DFT results

* (100)-oriented tetragonal Al<sub>5</sub>P<sub>2</sub>As<sub>3</sub> surface in I-4m2, 5.9 Å film: HSE06 calculated band gap 0.9 eV
* (11-20)-oriented rhombohedral Pb<sub>2</sub>TeS surface in R-3m, 6.7 Å film: LDA calculated band gap 0.0 eV
* orthorhombic Ga<sub>4</sub>P<sub>3</sub>As in Amm2: GW (G0W0@PBE) calculated band gap 1.9 eV; vs measured: GaP0.75As0.25 (alloy, F-43m): band gap 2.12 eV (300 K, indirect, single-crystal epitaxial film, optical measurement)
* Li2PdO2 in Immm: HSE06@PBE calculated band gap 3.2 eV
* orthorhombic Ta<sub>2</sub>O<sub>5</sub> in Pmmn: HSE06 calculated band gap 3.8 eV; vs measured: Ta2O5 (phase not stated): band gap 4.0 eV
* tetragonal Cu<sub>3</sub>Si in I4/mmm: PBEsol calculated band gap 0.0 eV
* (100)-oriented orthorhombic CoAuSi<sub>2</sub> surface in Pmn2<sub>1</sub>, 7.0 Å film: PBE calculated band gap 0.0 eV
* greenockite (CdS), (10-10)-oriented surface, 7.1 Å film: HSE06@PBE calculated band gap 2.5 eV; vs measured: bulk CdS (P63mc): band gap 2.42 eV
* SnZnSe2 in R3m, sheet, 2 layers: HSE06@PBE calculated band gap 1.3 eV
* (111)-oriented L12 Pt<sub>3</sub>Fe surface, 4.5 Å film: r²SCAN (remark: not the ground state) calculated band gap 0.0 eV
* CdMnCl4 in P2/m: r2SCAN+rVV10 calculated band gap 3.0 eV
* (100)-oriented ferroelectric orthorhombic HfO<sub>2</sub> surface, 7.9 Å film: HSE03 (remark: doubtful: the cells may differ in a second way, such as a distortion that only some of them made, so their differences needn't come from the stated change) calculated band gap 5.3 eV; vs measured: HfO2 (phase not stated): band gap 5.6 eV (approximate, gate dielectric)
* rhombohedral Pb<sub>2</sub>SSe in R-3m: PBEsol (remark: doubtful: the gap is so narrow that the bands may be crossed or inverted) calculated band gap 0.1 eV; vs measured: PbS0.5Se0.5 (alloy, Fm-3m): band gap 0.33 eV (300 K)
* (10-10)-oriented trigonal Zr<sub>2</sub>NbN<sub>3</sub> surface in P-3m1, 11.0 Å film: PBE calculated band gap 0.0 eV
* PtIr3Ge2Si2 in Pm: SCAN calculated band gap 0.0 eV
* Au in Fm-3m: MS2 calculated band gap 0.0 eV; vs measured: band gap 0 eV (a metal, no gap)